Task: estimate the DFT (PBEsol) result for monoclinic SrAl4O7 (C2/c).
Answer: average volume per atom 13.1 Å³ per atom
In experiments on it, the volume is 13.03 Å³/atom (diffraction).

Q: What does DFT (PBEsol) give for tetragonal In4SbAsBi2 (I-4)?
A: The average volume per atom is 34.4 Å³ per atom.

Task: estimate the DFT (PBEsol) result for orthorhombic FeRuAl4 (Cmmm) (remark: doubtful: it relaxed to a cell whose proportions differ from the given one's by over 8%).
Answer: average volume per atom 13.1 Å³ per atom

Task: estimate the r2SCAN+rVV10+SOC result for trigonal InGa3P3Sb (P3m1) (at p = 1 GPa).
Answer: average volume per atom 23.1 Å³ per atom

Task: estimate the LAK result for rock-salt YAs (Fm-3m).
Answer: average volume per atom 25.5 Å³ per atom
Measurements on it find a volume of 24.21 Å³/atom (diffraction).

Task: estimate the DFT (PBEsol) result for orthorhombic TiSnO4 (Cmmm).
Answer: average volume per atom 11.3 Å³ per atom

Q: What does r2SCAN meta-GGA give for monoclinic Bi2InTeSe3Cl (Cm)?
A: The average volume per atom is 29.2 Å³ per atom.

Q: What does HSE06 hybrid DFT give for tetragonal AgCu2PTe4 (I-42m)?
A: The average volume per atom is 27.3 Å³ per atom.

Q: What does PET-MAD-S 1.6 (machine-learned potential) give for monoclinic Au2HgSnS3Te (Cm)?
A: The average volume per atom is 26.8 Å³ per atom.

Task: estimate the r2SCAN+rVV10 result for tetragonal TaPt6Sn (P4/mmm).
Answer: average volume per atom 15.9 Å³ per atom

Q: What does SevenNet-0 (machine-learned potential) give for orthorhombic In3GaP3As (Amm2) (+1% biaxial strain parallel to (001))?
A: The average volume per atom is 25.9 Å³ per atom.

Q: What does HSE06 hybrid DFT give for tetragonal Pb3HgSe4 (P4/mmm)?
A: The average volume per atom is 28.1 Å³ per atom.

Task: estimate the mBEEF result for rhombohedral KCa2Cd2As3 (R-3m).
Answer: average volume per atom 30.0 Å³ per atom

Task: estimate the DFT (PBEsol) result for tetragonal RbNaS (P4/nmm).
Answer: average volume per atom 27.2 Å³ per atom
When it is measured, the volume is 27.78 Å³/atom (diffraction).

Task: estimate the DFT (PBEsol) result for BaAl2S4 (Ama2).
Answer: average volume per atom 25.6 Å³ per atom

Task: estimate the rVV10 result for Sn3Se4Te2 (P3m1) (at 2 GPa) (remark: doubtful: it relaxed to a cell whose proportions differ from the given one's by over 8%).
Answer: average volume per atom 27.2 Å³ per atom